Calculated properties

Crystal, Symmetry, System, Functional, Remark, Result, experimental value
MnSnO3 (manganese metastannate), R3c, external pressure of 2.5 GPa, PBEsol, -, total magnetic moment per atom 0.99 μB/atom, -
Cu3AuO8, Amm2, external pressure of 8 GPa, PBE+D3(BJ), -, calculated energy band gap 0.00 eV, -
SnInAg2, Cmmm, -, r2SCAN+rVV10, doubtful: it includes the strain energy of another functional's geometry, E_f 0.07 eV atom⁻¹, -
TiZrBiKO6, Cm, -, PBE, -, mass density 4.575 g/cm^3; average distance from each atom to its closest neighbor 2.021 Å; cell parameter a 11.21 Å; lattice constant b 5.668 Å; cell length c 6.057 Å; conventional unit cell angle β 114.3 °, -
ZnCuSe2, Pmc21, -, SevenNet-l3i5 (machine-learned potential), -, E_f -0.37 eV atom⁻¹, -
KH3F4, R-3c, -, LDA, doubtful: it relaxed to a cell whose proportions differ from the given one's by over 8%, average volume per atom 10.1 Å3/atom, volume 11.86 Å³/atom (diffraction)
L12 Ni3Ge, -, same cell size and shape as Ni3Si, MS2, doubtful, electronic density of states near the Fermi level (within about 0.2 eV) 0.487 states/eV per atom; spin polarization around the Fermi energy -40.28 %, -
SnNiCuIn, Pmn21, same cell size and shape as AgCuNiSn, PBEsol, -, electronic density of states near the Fermi level (within about 0.2 eV) 0.380 states/eV per atom, -
Zn4PbMgS6, R3m, -, PET-OMat-S (machine-learned potential), -, E_f -0.81 eV atom⁻¹, -
TiBi2MgO6, R-3, under biaxial strain of +1.5% in the (0001) plane, vdW-DF, -, average volume per atom 13.4 Å3/atom, -
Sn2ZrN4, Pm, -, PET-OMat-S (machine-learned potential), without LO-TO splitting, highest phonon wavenumber at q = 0 (without LO–TO splitting) 767 1/cm, -
MoWS2Se2, P-6m2, "+1% strain along the [1-100] axis, no transverse cell relaxation", LDA, -, calculated energy band gap 0.51 eV, "MoWS2Se2 (alloy, P63/mmc): optical gap 1.74 eV (nanostructure, UV-Vis absorbance)"
Co3PdMn2, P3m1, -, RPBE, -, electronic density of states near the Fermi level (within about 0.2 eV) 1.199 states/eV per atom; spin polarization around the Fermi energy -35.64 %; largest single-site spin moment (m_max) 1.794 μB, -
SnPb3, C2/m, -, PET-OMAD-S (machine-learned potential), doubtful, modulus of rigidity (Hill average) 8.29 GPa; isotropic Young's modulus in the Voigt–Reuss–Hill (VRH) scheme 23.35 GPa; ν_VRH 0.408; longitudinal wave speed c_L in a polycrystal 2.252 km s⁻¹; v_t (polycrystal) 0.886 km s⁻¹; θ_D from elastic constants 97.17 K, -
hcp Ag, P63/mmc, +1.2% biaxial strain in the (10-10) plane, PBEsol, without LO-TO splitting, highest phonon wavenumber at q = 0 (without LO–TO splitting) 168 1/cm, -
BaTiO3, I4/m, "+2% biaxial strain in the (001) plane, other dimensions held", r²SCAN, -, reciprocal of the direction-averaged inverse hole effective mass 2.332 mₑ; total energy per atom referenced to zero strain 5.175 meV/atom; direction-averaged in-plane stress σ_ip (positive for tension) 2.962 GPa, -
Ga5AlP6, Pm, +1.5% biaxial strain in the (001) plane, PBEsol, -, cell parameter a 6.763 Å; lattice constant b 3.907 Å; cell length c 9.360 Å; mass density 3.769 g/cm^3; average distance from each atom to its closest neighbor 2.359 Å; minimum distance from P to its nearest neighbors 2.355 Å, -
TiSrSi2, Pmc21, external pressure of 8 GPa, PBE, -, electronic density of states near the Fermi level (within about 0.2 eV) 0.757 states/eV per atom, -
SeO2 (selenium dioxide), Pmc21, under biaxial strain of -1% in the (001) plane, PBE+D3(BJ), -, maximum distance from Se to its first-shell neighbors 1.831 Å; relative change in the (001) interplanar spacing 1.106 %, -
Mg2Zn2SeTe3, Fmm2, -0.5% uniaxial strain along [100], MACE-MPA-0 (machine-learned potential), -, total energy per atom referenced to zero strain 0.108 meV/atom; longitudinal stress in uniaxial tension (+) or compression (−) -0.230 GPa, -
Pt2IrNiSi4, Pm, +1.5% uniaxial strain along [001], PBE, -, average volume per atom 14.5 Å3/atom, -
PdCo2, P-3m1, under biaxial strain of -1% in the (0001) plane, MACE-MPA-0 (machine-learned potential), -, total energy per atom referenced to zero strain 3.294 meV/atom; direction-averaged in-plane stress σ_ip (positive for tension) -4.292 GPa, -
Zn3CdS3Se, R3m, uniaxially strained by -0.5% along [0001], PET-OMat-S (machine-learned potential), -, total energy per atom referenced to zero strain 0.175 meV/atom; longitudinal stress in uniaxial tension (+) or compression (−) -0.484 GPa, -
ZrSSe, P3m1, -, rev-vdW-DF2, -, average volume per atom 23.8 Å3/atom, -
AuFeOS, R3m, +1.2% biaxial strain in the (0001) plane, rev-vdW-DF2, -, relative change in the (0001) interplanar spacing -1.155 %, -
Fe (iron), I4/mmm, under biaxial strain of -3.6% in the (110) plane, MEAM (force field), -, average volume per atom 11.6 Å3/atom, "unstrained Fe (Im-3m): volume 11.64 Å³/atom (10 K, diffraction)"
Ni2CoMn, Pmmm, under biaxial strain of -0.8% in the (001) plane, PBEsol, not the ground state, average volume per atom 10.7 Å3/atom, -
ZrNbO4, P4/mmm, uniaxially strained by +2.4% along [110], PBEsol, -, cell parameter a 3.585 Å; cell length c 4.944 Å; mass density 6.487 g/cm^3; average distance from each atom to its closest neighbor 2.166 Å; minimum distance from O to its nearest neighbors 2.160 Å; maximum distance from O to its first-shell neighbors 2.572 Å, -
WC-type molybdenum mononitride, -, -, TPSS, -, electronic density of states near the Fermi level (within about 0.2 eV) 0.557 states/eV per atom; average Fermi velocity 6.261 10⁵ m/s; relative total energy (P63mc phase taken as zero) 111.1 meV/atom, -
Hf4PtS8TeSe, -, "sheet, +0.75% biaxial strain in its plane", PBE, -, average distance from each atom to its closest neighbor 2.541 Å; thickness between the outermost atoms 3.602 Å; minimum distance from Se to its nearest neighbors 2.653 Å; maximum distance from Se to its first-shell neighbors 2.721 Å, -
Bi2Li5Na, P3m1, same cell size and shape as NaLi5Sb2, PBEsol, -, modulus of rigidity (Hill average) 21.04 GPa; isotropic Young's modulus in the Voigt–Reuss–Hill (VRH) scheme 51.59 GPa; elastic stiffness coefficient c11 72.78 GPa; elastic stiffness coefficient c12 19.97 GPa; elastic stiffness coefficient c13 8.09 GPa, -
AlGa3As4, P-4m2, under biaxial strain of +1% in the (001) plane, r2SCAN+D3(BJ), -, calculated energy band gap 1.24 eV, "Ga0.75Al0.25As (alloy, F-43m): band gap 1.81 eV (film, 300 K, direct, reflectivity)"